Computed values

We ran r²SCAN on tetragonal TiNiAl₂ (I4/mmm) (+4.5% strain along the [001] axis, no transverse cell relaxation) and found that its magnetic moment per atom is 0.47 μB per atom.

When MnCu3 (Cmmm) is calculated with PBE (remark: not the ground state), the magnetic moment per atom is 0.88 μB per atom.

When Fe2Pt3Pd3 (P4mm) (-2.25% biaxial strain in the (001) plane) is calculated with LDA, the magnetic moment per atom is 1.05 μB per atom.

We ran PBE on Ruddlesden-Popper Sr₃Fe₂O₆ (+2.4% (110) biaxial strain) and found that its magnetic moment per atom is 0.79 μB per atom.

We ran PBE on orthorhombic CeSi (Pnma) (-3% strain along the [010] axis, no transverse cell relaxation) and found that its magnetic moment per atom is 0.38 μB per atom. Experimentally, unstrained CeSi (orthorhombic FeB-type, Pnma) has a saturation moment per atom of 0.875 μB (single crystal).

We ran LDA on double perovskite BaLaMn₂O₆ (ferromagnetic (001) planes stacked antiferromagnetically) and found that its magnetic moment per atom is 0.00 μB per atom. When BaLaMn2O6 (A-site ordered perovskite, tetragonal, P4/mmm) is measured, the saturation moment per atom is 0.6 μB (in 5 T field, magnetization).

We ran revPBE on Mn2FeCo (P4/mmm) and found that its magnetic moment per atom is 1.78 μB per atom.

We ran PBEsol on cubic CoSe₂ (Pa-3) (lattice fixed to that of CoTe₂) and found that its magnetic moment per atom is 0.33 μB per atom.

We ran revPBE on rhombohedral BiRuO₃ (R3m) and found that its magnetic moment per atom is 0.16 μB per atom.

We ran PBEsol on tetragonal LuMnHg₂ (P4/mmm) and found that its magnetic moment per atom is 0.00 μB per atom.

When TaVO4 (P-421m) is calculated with PBEsol, the magnetic moment per atom is 0.33 μB per atom.

We ran r2SCAN+rVV10 on orthorhombic Cd₃MnTe₄ (Pmm2) (ε_biax = +4.5% in the (001) plane, all other strains zero) and found that its magnetic moment per atom is 0.00 μB per atom.